Crystal	Symmetry	Method	Remark	Result	experiment
Mn4(OH)9F7·H2O	P1	hybrid DFT (HSE06)	-	theoretical minimum direct band gap 2.69 eV	-
Ba7Sr6Hg(O2)14	P1	hybrid DFT (HSE06)	-	theoretical minimum direct band gap 3.34 eV	-
TlAgUS3	Cmcm	hybrid DFT (HSE06)	-	theoretical minimum direct band gap 1.98 eV	-
V2O5 (vanadia)	Pnma	DFT (r2SCAN)	-	theoretical minimum direct band gap 2.02 eV	V2O5 (Pmmn): smallest direct gap = 2.3 eV (powder, diffuse reflectance)
AgTcO4	I41/amd	hybrid DFT (HSE06)	-	theoretical minimum direct band gap 3.33 eV; theoretical SOC-corrected band gap 3.25 eV	-
SrB2S4	P21/c	hybrid DFT (HSE06)	-	theoretical minimum direct band gap 3.82 eV; theoretical SOC-corrected band gap 3.82 eV	-
Se8S	C2	hybrid DFT (HSE06)	-	theoretical minimum direct band gap 1.91 eV; theoretical SOC-corrected band gap 1.71 eV	-
Cs2TeBrClF4	P-1	hybrid DFT (HSE06)	-	theoretical minimum direct band gap 4.80 eV; theoretical SOC-corrected band gap 4.64 eV	-
Th3AsN3	R-3	hybrid DFT (HSE06)	-	theoretical minimum direct band gap 1.09 eV; theoretical SOC-corrected band gap 1.00 eV	-
Ac2MgZrTe6	P21/c	hybrid DFT (HSE06)	-	theoretical minimum direct band gap 1.29 eV	-
Ag2CrS2F	P-3m1	hybrid DFT (HSE06)	-	theoretical minimum direct band gap 1.58 eV	-
Sn2(BF4)F3	P213	r2SCAN+rVV10	-	theoretical minimum direct band gap 4.91 eV	-
GdCu18In9Ga8O36	P3m1	hybrid DFT (HSE06)	-	theoretical minimum direct band gap 1.96 eV	-
Ge2TeSe	Pmc21	hybrid DFT (HSE06)	-	theoretical minimum direct band gap 1.20 eV; theoretical SOC-corrected band gap 0.98 eV	-
LaMoO5	P21/c	hybrid DFT (HSE06)	-	theoretical minimum direct band gap 3.81 eV	-
Ba2NbAs3	Pnma	hybrid DFT (HSE06)	-	theoretical minimum direct band gap 1.34 eV	-
GeSiSb2As2	Pnma	hybrid DFT (HSE06)	-	theoretical minimum direct band gap 1.65 eV; theoretical SOC-corrected band gap 1.46 eV	-
GaAl3N4	I-42m	hybrid DFT (HSE06)	-	theoretical minimum direct band gap 4.61 eV; theoretical SOC-corrected band gap 4.59 eV	Al0.75Ga0.25N (alloy, wurtzite, P63mc): band gap = 5.25 eV (film, 300 K, deep-UV photoluminescence); GaAl3N4 (alloy, P63mc): band gap = 5.2 eV (film, doped, 295 K, photoluminescence)
KAlSb4	Pnma	hybrid DFT (HSE06)	-	theoretical minimum direct band gap 0.76 eV; ρ 4.56 g/cm³	-
CoAl3O6	R3	hybrid DFT (HSE06)	-	theoretical minimum direct band gap 4.82 eV	-
Mg3TeO6	R3	hybrid DFT (HSE06)	-	theoretical minimum direct band gap 5.15 eV	-
Ho2O2Te (holmium oxytelluride)	I4/mmm	hybrid DFT (HSE06)	4f levels left out	theoretical minimum direct band gap 2.99 eV; theoretical SOC-corrected band gap 1.57 eV	-
Cu2HgSnTe4	I-42m	HSEsol	-	theoretical minimum direct band gap 0.43 eV; ρ 6.78 g/cm³; formation energy ΔE_cp relative to the most competing phases -15 meV atom⁻¹	density = 6.7539 g/cm³ (tetragonal, calculated from lattice parameters, X-ray diffraction)
AcGaAs2	Pnma	hybrid DFT (HSE06)	-	theoretical minimum direct band gap 1.01 eV; ρ 6.85 g/cm³	-